Calculated properties

Task: estimate the r²SCAN+rVV10 result for K2CaSnCl6 (Fm-3m).
Answer: theoretical density 2.34 g/cm3, decomposition energy (negative if stable) 108 meV per atom and cohesive energy of the solid 3.58 eV atom⁻¹

Q: What does DFT-r2SCAN give for TiCo2Zn (Fm-3m, #225)?
A: The maximum on-site magnetic moment is 1.15 μB, the saturation magnetization is 0.00 T, the abs(P(E_F)) is 0.0 % and the energy advantage of parallel spin alignment over the best alternative arrangement is -40 meV per magnetic atom.

Q: What does DFT-r2SCAN give for InGaSe3 (Cc, #9)?
A: The heat of formation is -0.69 eV atom⁻¹.

Q: What does linear response in PBEsol give for Pd2AgCd (I4/mmm, #139)?
A: The electron-phonon coupling constant λ is 0.09.

Task: estimate the DFT-r2SCAN result for Th2O2SeS (P4/nmm, #129).
Answer: calculated E_g^dir 1.21 eV

Task: estimate the DFT-r2SCAN result for Ca(N3)2 (C2/c, #15).
Answer: total (electronic + ionic) dielectric constant 7.0

Task: estimate the phonons alone in r²SCAN, at 300 K result for CeNiAsN (P4/nmm, #129).
Answer: electron λ_mfp (300 K, r2SCAN) 2.7 nm

Task: estimate the DFT-HSE06 result for Bi4O7 (P21).
Answer: calculated E_g^dir 1.99 eV and calculated E_gap with SO coupling 1.71 eV
Measurements on Bi4O7 (P-1) find a band gap of 1.89 eV (optical gap quoted from earlier work) and a band gap of 1.82 eV (powder, UV-vis diffuse reflectance).

Q: What does Boltzmann equation in PET-MAD, on a structure that the potential relaxed and DFT didn't give for K4CdBi2 (R-3m) (temperature: 300)?
A: The off-diagonal fraction κ_OD/κ_L at 300 K (phonon Boltzmann transport, MLFF) is 9 %, the fraction of the scattering of heat-carrying phonons arising from four-phonon (4ph) processes at 300 K in a Boltzmann transport calculation with a machine learning interatomic potential (MLIP) is 13 % and the MFP below which phonons contribute 50% of κ_lat at 300 K (ML potential, BTE) is 14.9 nm.

Q: What does DFT-r2SCAN give for Rb2MgH2F2 (I4/mmm, #139)?
A: The maximum Brillouin figure of merit n⁷p²/(ρv) is 50.2 10⁻⁹ m² s/kg, the mean refractive index change per unit pressure is 7.55 10⁻³ per GPa, the highest photoelastic stress coefficient is 6.57 per TPa and the maximum acousto-optic figure of merit M_2 for longitudinal waves is 2.41 10⁻¹⁵ s³/kg.

Q: What does r²SCAN+rVV10 give for TlSe-type TlInS2 (I4/mcm)?
A: The magnetic moment per atom is 0.00 μ_B/atom.

Q: What does r²SCAN, of the electrons alone give for HgSn2Br6 (C2/m, #12)?
A: The n_max − n_min is 0.247 and the index of refraction (n) is 2.400.